PET-OMAD-S (machine-learned potential) run on CuAu-I Ga0.5Al0.5As, under biaxial strain of -1.5% in the (001) plane finished: average volume per atom = 22 Å³ per atom
AM05 run on MoB2 in P6_3/mmc, hexagonal, under biaxial strain of +4.5% in the (11-20) plane, other dimensions fixed finished: density of states N(E) averaged over approximately E_F ± 0.2 eV = 0.223 states/eV per atom
RPBE run on Heusler LiAg2In in Fm-3m, cubic, +2% strain along [111], no Poisson relaxation finished: density of states N(E) averaged over approximately E_F ± 0.2 eV = 0.283 states/eV per atom, average band velocity magnitude at E_F = 12.23 10⁵ m/s
PET-OMat-S (machine-learned potential) run on Hg2ZnS2Se in Imm2, orthorhombic finished: bulk elastic modulus = 51 GPa
PET-OMAD-S (machine-learned potential) run on Li2AuGa in F-43m, cubic, 15 GPa finished: average volume per atom = 12 Å³ per atom [observed: Li2AuGa (F-43m) at ambient pressure: volume 14.81 Å³/atom (diffraction)]
GGA-PBE run on InCo3BiS2 in R-3m, rhombohedral, under biaxial strain of -1.5% in the (0001) plane finished: density of states N(E) averaged over approximately E_F ± 0.2 eV = 0.381 states/eV per atom, spin polarization around the Fermi energy = 53.22 %, highest spin magnetic moment among all atomic sites = 0.332 μ_B
MACE-MPA-0 (machine-learned potential) run on Fe4CoNi in Amm2, orthorhombic finished: lowest optical phonon frequency at Γ (imaginary shown as negative) = 104.3 1/cm
GGA-PBEsol run on WTiO4 in Cmmm, -0.5% biaxial strain in the (100) plane finished: density of states N(E) averaged over approximately E_F ± 0.2 eV = 0.579 states/eV per atom, elastic strain energy = 0.996 meV atom⁻¹, mean in-plane stress σ_∥ (positive = tensile) = -3.021 GPa
DFT-LDA run on Mg2ZnO3 in P-3m1, trigonal, +1.6% strain along [1-100], no Poisson relaxation finished: CBM effective mass = 0.30 m0
GGA-PBEsol run on alpha-Mg3Bi2 in P-3m1 finished: bulk elastic modulus = 40 GPa [observed: bulk modulus 37 GPa (trigonal CaAl2Si2-type, 300 K, equation of state fit to powder XRD)]
GGA-PBE run on ordered Ge0.5Si2.5N4 in I-4, tetragonal, under biaxial strain of +1.5% in the (001) plane (remark: doubtful) finished: harmonic mean of the directional hole effective masses = 1.380 m0, elastic strain energy = 4.760 meV atom⁻¹
PBE+SOC run on K2HgSnCl6 in P4/mmm, tetragonal (remark: doubtful: it includes the strain energy of another functional's geometry) finished: formation energy per atom = -1.4 eV/atom
LAK run on ordered Sn0.5Si0.5O2 in C2, monoclinic finished: calculated lowest direct band-gap energy E_dir = 3.639 eV
AM05 run on TiNb2N3 in P-3m1, trigonal finished: calculated band-gap energy = 0.0 eV
revPBE+D3(BJ) run on SrMgSeTe in R3m finished: elastic stiffness constant C13 = 32.04 GPa, elastic stiffness constant C33 = 80.75 GPa, elastic stiffness constant C44 = 35.30 GPa
GGA-PBE run on InPS4 in I-4, tetragonal, +2% [100] uniaxial strain finished: CBM effective mass = 0.43 m0
PET-OMat-S+D3(BJ) (machine-learned potential) run on ordered Sc0.6In0.4N in R-3m, rhombohedral, -3.6% [0001] uniaxial strain finished: elastic strain energy = 14.79 meV atom⁻¹, applied uniaxial stress (σ > 0 for tension) = -11.27 GPa
GGA-PBE run on GeSe2 in I-42d, tetragonal, +1.5% [001] uniaxial strain (remark: without LO-TO splitting) finished: highest phonon wavenumber at q = 0 (without LO–TO splitting) = 282 1/cm
r²SCAN run on NbTi3Si2Ge2 in Pmm2, +1.6% biaxial strain in the (001) plane finished: d_max from Si to its first coordination shell = 2.985 Å, strain perpendicular to the (001) plane = -1.230 %
GGA-PBEsol run on TaPbSe2 in P-6m2, hexagonal, -3% [11-20] uniaxial strain (remark: without LO-TO splitting) finished: highest phonon wavenumber at q = 0 (without LO–TO splitting) = 286 1/cm
GGA-PBE run on Sb2Se2Te, sheet, +3% biaxial strain in its plane (remark: without LO-TO splitting) finished: highest phonon wavenumber at q = 0 (without LO–TO splitting) = 176 1/cm
PBE+D3(BJ) run on V2O5 in P-1, triclinic, under biaxial strain of +2% in the (100) plane finished: d_max from O to its first coordination shell = 2.033 Å, strain perpendicular to the (100) plane = -3.291 %
PBE+D2 run on Mo4Se3Te5 in Pm, -2% biaxial strain in the (001) plane (remark: doubtful) finished: harmonic mean of the directional hole effective masses = 1.964 m0
r²SCAN run on ordered Si0.5Ge0.2Sn0.3 in Cm, monoclinic, under biaxial strain of +3% in the (001) plane (remark: doubtful: the k-mesh, or the interpolation on it, may be too coarse) finished: density of states N(E) averaged over approximately E_F ± 0.2 eV = 0.058 states/eV per atom
GGA-PBEsol run on Pb2SbF in P4/mmm finished: average volume per atom = 27 Å³ per atom
PBE+D3(BJ) run on WHfS4 in P-3m1, trigonal finished: density = 7.038 g/cm^3, average nearest-neighbour interatomic distance = 2.478 Å, a-axis lattice constant = 3.323 Å, unit-cell edge length c = 24.20 Å, ⟨d_NN⟩ (Hf site, 6-fold coordination) = 2.511 Å
GGA-PBEsol run on MoTe4Br, 2D sheet, uniaxial strain of +1% in the sheet plane, transverse to the shortest primitive vector finished: in-plane strain perpendicular to the loading direction = -0.005 %
DFT-LDA run on 24R-SiC finished: calculated band-gap energy = 1.7 eV [observed: band gap 2.73 eV (24R, indirect, exciton energy gap, free-exciton binding energy not added, low temperature, optical absorption and luminescence)]
SevenNet-l3i5 (machine-learned potential) run on AgCrTe2 in R3m, rhombohedral, under biaxial strain of +3% in the (0001) plane, other dimensions fixed finished: lowest optical phonon frequency at Γ (imaginary shown as negative) = 50.11 1/cm
PBE+D3(BJ) run on ordered WS1.75Se0.25 in Pm, monoclinic, +1% [010] uniaxial strain finished: a-axis lattice constant = 5.473 Å, unit-cell edge length b = 3.200 Å, unit-cell edge length c = 12.21 Å, density = 8.066 g/cm^3, average nearest-neighbour interatomic distance = 2.415 Å, shortest center-to-vertex distance in the Se coordination polyhedron = 2.526 Å
GGA-PBEsol run on BaPbSn2O6 in P4/mmm finished: formation energy per atom = -1.9 eV/atom
PET-OMat-S (machine-learned potential) run on TaRe in Cmmm, orthorhombic, +1% strain along [010], no Poisson relaxation finished: lowest optical phonon frequency at Γ (imaginary shown as negative) = 132.2 1/cm